Computed values

Q: What does DFT (PBE) give for GaBP₂ in R3m?
A: The incompressibility is 103 GPa.

Task: estimate the r2SCAN meta-GGA result for double perovskite Cs₂InBiBr₆ in Fm-3m.
Answer: incompressibility 16 GPa

Task: estimate the DFT (PBE) result for W₂CoSi in F-43m.
Answer: incompressibility 243 GPa

Task: estimate the r2SCAN meta-GGA result for B2 NiSi.
Answer: incompressibility 200 GPa
Measurements on NiSi (Pnma) find a bulk modulus of 165 GPa (powder, 300 K, synchrotron X-ray diffraction in a diamond anvil cell).